DFT results

Calculations on W2MoReS8 (space group Pmm2, orthorhombic) with GFN1-xTB (tight binding) (remark: doubtful: it relaxed to a cell whose proportions differ from the given one's by over 8%) yield a minimum optical phonon frequency ω_min at the Γ point (imaginary modes negative) of 20.24 1/cm.
With revPBE, we obtain for CsHgSb (space group P63/mmc, hexagonal) (remark: without LO-TO splitting) a highest phonon wavenumber at q = 0 (without LO–TO splitting) of 101 1/cm.
With vdW-DF, we obtain for LaGaO3 (space group I4/mcm) a calculated minimum direct band gap of 2.996 eV. Experiment gives LaGaO3 (orthorhombic perovskite, Pnma) a band gap of 4.4 eV.
Calculations on Ga4TeSe2S (space group P3m1, trigonal) with LDA (remark: doubtful: the gap is so narrow that the bands may be inverted) yield a m_h* (harmonic average over directions) of 0.252 mₑ.
With PBE+rVV10L, we obtain for YNbO4 (space group Pmn21) (remark: doubtful) a conduction-band effective mass of 3.88 mₑ.
Calculations on YAlN2 (space group P4/mmm) with GGA-PBEsol yield an average volume per atom of 11.9 Å3/atom.
Calculations on BaSrZrPbO6 (space group F-43m, cubic) with GGA-PBEsol (remark: doubtful) yield a m_h* (harmonic average over directions) of 1.229 mₑ.
Calculations on GaBNP (space group P-6m2) (-2.4% biaxial strain in the (0001) plane) with PBE+D3(BJ) yield a length of lattice vector a of 3.122 Å, a unit cell dimension c of 6.711 Å, a density of 3.679 g/cc, an avg. NN distance r_NN of 1.803 Å, a shortest bond length from P to its first coordination sphere of 1.803 Å and a maximum distance from P to its first-shell neighbors of 1.803 Å.
Calculations on Al2PAs (space group R3m, rhombohedral) (-0.5% strain applied along the [0001] axis) with MACE-MPA-0 (machine-learned potential) yield an average volume per atom of 21.9 Å3/atom.
With LDA, we obtain for HfTiC2 (space group Cmmm, orthorhombic) an average volume per atom of 11.3 Å3/atom.
Calculations on Al4PAs2Sb (space group Pmm2, orthorhombic) with MACE-MPA-0 (machine-learned potential) yield a minimum optical phonon frequency ω_min at the Γ point (imaginary modes negative) of 70.69 1/cm.
Calculations on trigonal Se (space group P3221, trigonal) with r2SCAN+D3(BJ) (remark: doubtful: it relaxed to a cell whose proportions differ from the given one's by over 8%) yield a m_h* (harmonic average over directions) of 0.382 mₑ. Measurements on Se (P3221) find a hole mass of 1.4 m_e (trigonal, density-of-states).
With revTPSS, we obtain for WIrO4 (space group P-421m, tetragonal) a calculated electronic band gap of 0.00 eV.
Calculations on Ni3CdGe4Se8 (space group Pm, monoclinic) with r²SCAN yield a DOS near E_F (about ±0.4 eV) of 0.523 states/eV per atom.
With r²SCAN, we obtain for RuSi (space group F-43m, cubic) a density of 5.810 g/cc, an avg. NN distance r_NN of 2.289 Å, a length of lattice vector a of 5.285 Å and a minimum distance from Ru to any other atom of 2.289 Å. As measured, RuSi (cubic) has a density of 8.246 g/cm³.
Calculations on ScCu2InO4 (space group C2/m, monoclinic) with SevenNet-l3i5 (machine-learned potential) yield an average volume per atom of 13.6 Å3/atom.
With SevenNet-0 (machine-learned potential), we obtain for Ge2HfTiO6 (space group Pmm2, orthorhombic) (remark: without LO-TO splitting) a highest phonon wavenumber at q = 0 (without LO–TO splitting) of 878 1/cm.
With GGA-PBE, we obtain for a sheet of ScNbSe2Te2 a formation energy from the elements of -0.87 eV/atom.
Calculations on YTlGe (space group Cmcm, orthorhombic) with LDA yield a DOS near E_F (about ±0.2 eV) of 0.458 states/eV per atom.
With MACE-MPA-0 (machine-learned potential), we obtain for MnRu3 (space group Pmmm, orthorhombic) a bulk modulus of 249 GPa.
Calculations on GeSiO4 (space group Imm2, orthorhombic) (under 2.5 GPa) with r²SCAN yield a maximum distance from O to its first-shell neighbors of 1.733 Å and a ΔV/V_0 of -6.298 %.
Calculations on WTiO4 (space group Pmmm, orthorhombic) ((100)-plane biaxial strain: +3%, cell clamped out of plane) with PET-OMAD-S (machine-learned potential) yield a strain energy E_s of 30.64 meV per atom and an average in-plane normal stress (+ tensile, − compressive) of 14.02 GPa.
Calculations on wurtzite CdTe (space group P63mc) with GGA-PBEsol yield an average volume per atom of 34.2 Å3/atom. Measurements on CdTe (F-43m) find a volume of 34.01 Å³/atom (diffraction).
With GGA-PBEsol, we obtain for HgTiO3 (space group R-3c) (+1% uniaxial strain along [1-100]) a length of lattice vector a of 5.411 Å, a unit cell dimension c of 13.58 Å, a density of 8.635 g/cc, an avg. NN distance r_NN of 2.026 Å, a shortest bond length from O to its first coordination sphere of 1.971 Å and a maximum distance from O to its first-shell neighbors of 1.983 Å. When unstrained HgTiO3 (R-3c) is measured, a = 5.378, c = 13.604 Å (X-ray diffraction).
With GGA-PBEsol, we obtain for Si8C7Ge (space group Pm, monoclinic) (+0.75% strain applied along the [010] axis) an average volume per atom of 11.4 Å3/atom.
With GGA-PBEsol, we obtain for YVCoAg (space group Amm2, orthorhombic) a DOS near E_F (about ±0.2 eV) of 0.680 states/eV per atom and an avg. Fermi velocity v_F of 1.962 10⁵ m/s.
Calculations on Pd2Cd (space group P63/mmc, hexagonal) with GGA-PBE yield a length of lattice vector a of 5.285 Å, a unit cell dimension c of 17.56 Å, a density of 10.17 g/cc and an avg. NN distance r_NN of 2.790 Å.
Calculations on ZrTe2 (space group P-3m1, trigonal) (ε_biax = +2% in the (0001) plane) with LDA (remark: without LO-TO splitting) yield a highest phonon wavenumber at q = 0 (without LO–TO splitting) of 216 1/cm.
Calculations on K2TaSbO6 (space group Fm-3m) with r²SCAN yield a calculated electronic band gap of 2.74 eV.
Calculations on SnSi5Ge6 (space group C2, monoclinic) with PET-MAD-S 1.6 (machine-learned potential) yield an average volume per atom of 22.5 Å3/atom.
Calculations on rock-salt ZrSe (space group Fm-3m, cubic) with MACE-MPA-0 (machine-learned potential) yield an average volume per atom of 20.6 Å3/atom.
Calculations on MgZnO2 (space group Pmn21, orthorhombic) (-2.4% uniaxial deformation along [001], cell otherwise fixed) with HSE yield a calculated minimum direct band gap of 3.441 eV. Measurements on MgZnO2 (alloy, P63mc) find a band gap of 4.5 eV (film).